Computed values

Formula; Space group; Method; Remark; Calculated energy gap [eV]; measured
trigonal CrAgRbO4; #159; hybrid DFT (HSE06); -; 3.57; -
orthorhombic CoNiBa2O6; #51; DFT (r2SCAN); -; 0.00; -
rhombohedral ScNaTe2; #166; DFT-PBE; -; 0.69; band gap = 1.2 eV (powder, optical absorption)
tetragonal K3TaO8; #121; hybrid DFT (HSE06); -; 5.51; -
monoclinic NaAsTeSe; #9; hybrid DFT (HSE06); -; 0.94; -
triclinic Tl7Rb3S5; #1; DFT-PBEsol; -; 0.71; -
rhombohedral LaKCs2Cl6; #148; r2SCAN0; -; 7.67; -
rhombohedral NaAsF6; -; DFT (r2SCAN); -; 6.68; -
monoclinic NiCo3B4; #6; DFT (r2SCAN); -; 0.00; -
tetragonal Mg2Ca2As2O; #139; hybrid DFT (HSE06); -; 1.72; -
orthorhombic TaCuS3; #62; hybrid DFT (HSE06); -; 1.04; band gap = 1.24 eV (photoluminescence)
Sr8Fe2O7N2; C2/m; r2SCAN+rVV10; -; 0.17; -
monoclinic Ta2Nd2O7Cl2; #12; hybrid DFT (HSE06); 4f levels left out; 4.67; -
monoclinic MnCoAc2O6; #12; r2SCAN+U; -; 1.31; -
cubic ZnMg3Se4; #215; HSEsol; -; 3.14; -
ZnBeTe2; P-4m2; hybrid DFT (HSE06); -; 2.53; -